DFT results

formula  symmetry  case  functional  remark  result  observed
LaCuAl2Ga  I4mm  +3% biaxial strain in the (001) plane  r2SCAN meta-GGA  -  lattice constant a 4.368 Å; lattice constant c 10.44 Å; density 5.439 g/cm³; mean distance to the nearest neighbour 2.607 Å; shortest distance from Al to its first shell of neighbours 2.473 Å; longest distance from Al to its first shell of neighbours 3.088 Å  -
wurtzite aluminum phosphide  P6_3mc  pressure: 6 GPa  r2SCAN meta-GGA  -  lattice constant a 3.786 Å; lattice constant c 6.226 Å; density 2.490 g/cm³; mean distance to the nearest neighbour 2.322 Å; shortest distance from P to its first shell of neighbours 2.322 Å; longest distance from P to its first shell of neighbours 2.331 Å  AlP (F-43m) at ambient pressure: density 2.38 g/cm³ (298 K)
rock-salt magnesium selenide  -  -  r2SCAN meta-GGA  -  lattice constant a 5.472 Å; density 4.186 g/cm³; mean distance to the nearest neighbour 2.736 Å; shortest distance from Se to its first shell of neighbours 2.736 Å; longest distance from Se to its first shell of neighbours 2.736 Å  a = 5.462 Å (rock salt), density 4.2 g/cm³ (rock salt)
Ti2FeIr2PdAl2  P-4m2  +1% equibiaxial strain in (001)  r2SCAN meta-GGA  -  lattice constant a 4.257 Å; lattice constant c 6.192 Å; density 10.30 g/cm³; mean distance to the nearest neighbour 2.607 Å; shortest distance from Ti to its first shell of neighbours 2.583 Å; longest distance from Ti to its first shell of neighbours 3.211 Å  -
La2Pt2Zn  C2/m  -  DFT (PBEsol)  -  lattice constant a 7.260 Å; lattice constant b 8.579 Å; lattice constant c 4.513 Å; density 11.06 g/cm³; mean distance to the nearest neighbour 2.803 Å; mean distance from Pt to its 10 nearest neighbours 2.958 Å  -
ScTiCo2  I4/mmm  -  r2SCAN meta-GGA  doubtful  lattice constant a 4.332 Å; lattice constant c 6.119 Å; density 6.095 g/cm³; mean distance to the nearest neighbour 2.651 Å; mean distance from Ti to its 8 nearest neighbours 2.652 Å  -
La3CuGe3  Imm2  -2% biaxial strain in the (001) plane  r2SCAN meta-GGA  -  lattice constant a 4.107 Å; lattice constant b 4.379 Å; lattice constant c 18.92 Å; density 6.813 g/cm³; mean distance to the nearest neighbour 2.734 Å; shortest distance from Ge to its first shell of neighbours 2.371 Å  -
RuIr4  R-3m  -  r2SCAN meta-GGA  -  lattice constant a 2.707 Å; lattice constant c 33.26 Å; density 20.54 g/cm³; mean distance to the nearest neighbour 2.693 Å  -
Lu2CCl2  R-3m  -  r2SCAN+D3(BJ)  -  lattice constant a 3.579 Å; lattice constant c 27.13 Å; density 7.167 g/cm³; mean distance to the nearest neighbour 2.536 Å; mean distance from Lu to its 6 nearest neighbours 2.562 Å  a = 3.602, c = 27.16 Å (3R)
Ti7MnGe4  C2/m  +1.6% equibiaxial strain in (001)  DFT (PBEsol)  -  lattice constant a 5.160 Å; lattice constant b 14.31 Å; lattice constant c 5.056 Å; density 6.080 g/cm³; mean distance to the nearest neighbour 2.557 Å; shortest distance from Mn to its first shell of neighbours 2.528 Å  -
TiV3  P4/nmm  -  DFT (PBEsol)  -  lattice constant a 2.977 Å; lattice constant c 12.51 Å; density 6.011 g/cm³; mean distance to the nearest neighbour 2.578 Å  -
NiAs-type niobium monosulfide  P6_3/mmc  uniaxial strain ∥ [1-100]: -1%  r2SCAN meta-GGA  -  lattice constant a 3.277 Å; lattice constant c 6.644 Å; density 6.671 g/cm³; mean distance to the nearest neighbour 2.521 Å; shortest distance from S to its first shell of neighbours 2.521 Å; longest distance from S to its first shell of neighbours 2.523 Å  unstrained NbS (NiAs type, P63/mmc): a = 3.32, c = 6.46 Å
BaCa3S4  P4/mmm  -  HSE06 hybrid DFT  -  lattice constant a 4.204 Å; lattice constant c 11.76 Å; density 3.083 g/cm³; mean distance to the nearest neighbour 2.843 Å  -
SnGe3O8  C2/m  -  r2SCAN meta-GGA  -  lattice constant a 8.946 Å; lattice constant b 5.924 Å; lattice constant c 4.512 Å; density 6.453 g/cm³; mean distance to the nearest neighbour 1.899 Å; β of the conventional cell 90.82 °  -
MnAlSn  Pnma  +0.8% equibiaxial strain in (001)  HSE06 hybrid DFT  -  lattice constant a 6.562 Å; lattice constant b 3.255 Å; lattice constant c 8.544 Å; density 7.303 g/cm³; mean distance to the nearest neighbour 2.603 Å; shortest distance from Mn to its first shell of neighbours 2.582 Å  -
Mg6ZnO7  Immm  -  r2SCAN meta-GGA  -  lattice constant a 2.976 Å; lattice constant b 4.205 Å; lattice constant c 20.83 Å; density 4.117 g/cm³; mean distance to the nearest neighbour 2.096 Å  -
HfMoS2Te2  P-6m2  -  r2SCAN+rVV10  -  lattice constant a 3.530 Å; lattice constant c 13.24 Å; density 6.903 g/cm³; mean distance to the nearest neighbour 2.642 Å  -
Ni2PdS4  Cmmm  -  r2SCAN meta-GGA  -  lattice constant a 6.682 Å; lattice constant b 9.547 Å; lattice constant c 3.427 Å; density 5.348 g/cm³; mean distance to the nearest neighbour 2.368 Å; shortest distance from S to its first shell of neighbours 2.356 Å  -
Hf2Mo3Cr  R-3m  -  r2SCAN meta-GGA  -  lattice constant a 5.297 Å; lattice constant c 12.67 Å; density 11.28 g/cm³; mean distance to the nearest neighbour 2.752 Å; mean distance from Hf to its 16 nearest neighbours 3.116 Å  -
1T-NbSe2  P-3m1  -  r2SCAN+D3(BJ)  -  lattice constant a 3.482 Å; lattice constant c 6.255 Å; density 6.341 g/cm³; mean distance to the nearest neighbour 2.599 Å; mean distance from Se to its 3 nearest neighbours 2.599 Å  a = 3.53, c = 6.29 Å (1T); NbSe2 (2H, P63/mmc): density 6.3 g/cm³
Zn2PBr  P-4m2  -  DFT (PBEsol)  -  lattice constant a 4.038 Å; lattice constant c 5.582 Å; density 4.409 g/cm³; mean distance to the nearest neighbour 2.375 Å  -
zinc-blende GaN  F-43m  -  r2SCAN meta-GGA  -  lattice constant a 4.498 Å; density 6.112 g/cm³; mean distance to the nearest neighbour 1.948 Å; mean distance from Ga to its 4 nearest neighbours 1.948 Å  a = 4.52 Å (β), density 6.095 g/cm³ (zincblende)
Y2SnC  R-3m  -  r2SCAN meta-GGA  -  lattice constant a 3.633 Å; lattice constant c 23.59 Å; density 5.701 g/cm³; mean distance to the nearest neighbour 2.701 Å  -
Y2AsN  P4/mmm  pressure: 10 GPa  r2SCAN meta-GGA  -  lattice constant a 3.729 Å; lattice constant c 5.308 Å; density 6.001 g/cm³; mean distance to the nearest neighbour 2.637 Å; shortest distance from As to its first shell of neighbours 2.637 Å; longest distance from As to its first shell of neighbours 2.654 Å  -
MgH4O2BrCl  Cm  -  DFT (PBEsol)  -  lattice constant a 9.006 Å; lattice constant b 8.391 Å; lattice constant c 3.776 Å; density 2.224 g/cm³; mean distance to the nearest neighbour 1.374 Å; β of the conventional cell 113.2 °  -
cubic perovskite SrFeO3  Pm-3m  -  r2SCAN meta-GGA  -  lattice constant a 3.828 Å; density 5.670 g/cm³; mean distance to the nearest neighbour 2.072 Å; shortest distance from Fe to its first shell of neighbours 1.914 Å; longest distance from Fe to its first shell of neighbours 1.914 Å  a = 3.869 Å (perovskite type), density 5.488 g/cm³ (perovskite, from unit-cell volume)
InAl4SbAs4  R3m  +1% equibiaxial strain in (11-20)  HSE06 hybrid DFT  -  lattice constant a 4.170 Å; lattice constant c 51.39 Å; density 4.180 g/cm³; mean distance to the nearest neighbour 2.508 Å; shortest distance from Sb to its first shell of neighbours 2.605 Å; longest distance from Sb to its first shell of neighbours 2.680 Å  -
V2Fe3Al  P4/mmm  -  DFT (PBEsol)  -  lattice constant a 2.833 Å; lattice constant c 8.479 Å; density 7.231 g/cm³; mean distance to the nearest neighbour 2.427 Å; mean distance from Fe to its 14 nearest neighbours 2.615 Å  -
Mg3ZnO4  P4/mmm  -  r2SCAN meta-GGA  -  lattice constant a 2.984 Å; lattice constant c 8.430 Å; density 4.476 g/cm³; mean distance to the nearest neighbour 2.098 Å  -
orthorhombic platinum silicide  Pnma  -  r2SCAN meta-GGA  -  lattice constant a 5.607 Å; lattice constant b 3.611 Å; lattice constant c 5.957 Å; density 12.29 g/cm³; mean distance to the nearest neighbour 2.416 Å; mean distance from Si to its 8 nearest neighbours 2.611 Å  a = 5.577, b = 3.587, c = 5.916 Å (diffraction, on the paper's own axes), density 12.4 g/cm³ (300 K)
RbTlCuAuI4  C2  uniaxial strain ∥ [100]: -0.5%  HSE06 hybrid DFT  -  lattice constant a 12.12 Å; lattice constant b 9.083 Å; lattice constant c 8.458 Å; density 5.155 g/cm³; mean distance to the nearest neighbour 2.788 Å; shortest distance from Cu to its first shell of neighbours 2.463 Å  -
YP5  P21/m  -1.6% uniaxial strain along [010]  HSE06 hybrid DFT  -  lattice constant a 4.973 Å; lattice constant b 9.235 Å; lattice constant c 5.358 Å; density 3.362 g/cm³; mean distance to the nearest neighbour 2.291 Å; shortest distance from Y to its first shell of neighbours 2.929 Å  -